DFT results

At the PBE level, a nanosheet of tolbachite (copper(II) chloride) (3-layer slab) shows an E_vac − E_CBM of 6.5 eV.

According to PBEsol, an Al dopant on a Zn site in Mg₂S₃Zn in P3̄m1, #164 (on 1 of 4 sublattice sites) has a unit-cell edge length a of 3.633 Å, a c of 8.872 Å, an average distance from the dopant site to its 6 nearest neighbors of 2.483 Å and a relative change in mean atomic volume of 0.328 %.

At the r2SCAN level, the trirutile cobalt tantalate(001) surface (4.5 Å thick film) shows a magnetization M of 0.3 μB/atom.

Measurements on LuBi (Fm-3m) find a = 6.16 Å. At the PBEsol level, rock-salt LuBi in Fm-3m shows a unit-cell edge length a of 6.132 Å.

At the PBEsol level, Hf₂N₅NbTi₂ in Imm2, #44 shows an average DOS within approximately ±0.4 eV of the Fermi level of 0.415 states/eV per atom.

According to PBEsol, O₄SnV in Cmmm, #65 has an average DOS within approximately ±0.4 eV of the Fermi level of 0.346 states/eV per atom, a spin polarisation in the vicinity of the Fermi level of 97.79 % and a maximum site-projected spin moment of 1.000 Bohr magnetons.

According to PET-OMAD-S (machine-learned potential), a Te dopant on a Sb site (site 1 of 2) in As₂In₃Sb in Pm, #6 (on 1 of 4 sublattice sites) has a ΔE_sub of -0.4 eV.

According to PBE, the FeH₈Mg₂Sr(101̄0) surface in P3̄m1, #164 (3.9 Å thick film) (remark: doubtful) has an E_vac − E_CBM of 2.1 eV.